Calculated properties

Rb2Ac2PaS6 (space group C2/m, #12)
functional: r²SCAN+rVV10
volume: 33.8 Å³/atom

Ba3La2Ge4 (space group P21/c, #14)
functional: r²SCAN
volume: 32.5 Å³/atom

La4NiPd (space group P4/mcc, #124)
functional: r²SCAN
volume: 28.2 Å³/atom

ScRh3P2 (space group C2/m, #12)
functional: r²SCAN
volume: 14.7 Å³/atom

Ca3RhN3 (space group P63/m, #176)
functional: r²SCAN
volume: 16.2 Å³/atom

Fr2YCuCl6 (space group Fm-3m, #225)
functional: r²SCAN+rVV10
volume: 28.0 Å³/atom

La4Y3ScTe8 (space group R-3m, #166)
functional: r²SCAN+rVV10
volume: 30.8 Å³/atom

Na2CuSnCl6 (space group R3)
functional: r²SCAN
volume: 23.9 Å³/atom

CuCr2O7·2H2O (space group P21/c, #14)
functional: r²SCAN+U+rVV10
volume: 10.6 Å³/atom
expt.: volume = 11.31 Å³/atom (diffraction)

Cs3La2NpTe6 (space group C2/m, #12)
functional: r²SCAN+rVV10
volume: 42.3 Å³/atom

L21 TmAu2In
functional: r²SCAN
volume: 20.3 Å³/atom
expt.: volume = 20.14 Å³/atom (diffraction)

ZrCoIr2 (space group P4/mmm, #123)
functional: r²SCAN
volume: 14.9 Å³/atom

Fe2(PO4)3 (space group R-3c)
functional: r²SCAN+U
volume: 14.4 Å³/atom

Cr2MnPd9 (space group P4/mmm, #123)
functional: r²SCAN
volume: 14.8 Å³/atom

TiCo5 (space group Cmmm, #65)
functional: r²SCAN
volume: 11.4 Å³/atom

Au6Zn8Ge (space group R-3, #148)
functional: r²SCAN
volume: 17.4 Å³/atom